WC gives Rb2MgCl2I2 (I4/mmm) a calculated band gap of 3.47 eV. MGGAC predicts that Ru5Rh (C2/m) has a calculated band gap of 0.00 eV. HISS predicts that the (110) facet of InAu2Sb (P4/mmm) (film 5.6 angstroms in thickness) has a calculated band gap of 0.00 eV. HSE06 gives the (11-20) facet of Ga3AlP2Sb2 (P3m1) (film 10.2 angstroms in thickness) a calculated band gap of 1.43 eV. HSE12 predicts that CuIn2AsTe2 (I-4m2) has a calculated band gap of 0.89 eV. PBEsol predicts that GaTaO4 (Pna21) has a calculated band gap of 3.19 eV. As measured, GaTaO4 (P2/c) has a band gap of 4.61 eV (powder, diffuse reflectance). evGW0@r2SCAN predicts that CsRbIn2Br4 (C2) has a calculated band gap of 4.06 eV. HSE06 gives the (10-11) facet of Li2CeN2 (P-3m1) (film 8.0 angstroms in thickness) a calculated band gap of 2.60 eV. HSE06 gives Pd2Au3Sn2 (C2/m) a calculated band gap of 0.00 eV. HSE06 gives the (100) facet of BaFeRhAs2 (I-4m2) (film 4.0 angstroms in thickness) a calculated band gap of 0.00 eV. r2SCAN gives the (11-20) surface of SrCa2Te3 (P-3m1) (13.6 Å film) a calculated band gap of 1.89 eV. r2SCAN predicts that a (010) film of BeZnTe2 (about 8 Å thick ({11-20} on the underlying hexagonal axes)) has a calculated band gap of 2.65 eV.